DFT results

FeO in C2/c by r2SCAN+U -> largest atomic moment 3.37 μB, magnetisation 0.00 T, lead of parallel spins over the best other order -61 meV per magnetic atom [experiment: FeO (Fm-3m): ordered moment = 4.03 μB (for Fe, for the composition Fe₀.₉₉O, at 8 K, by neutron diffraction, on a powder)]
AlP in #36 by HSE06 -> net magnetic moment 0.00 μB per atom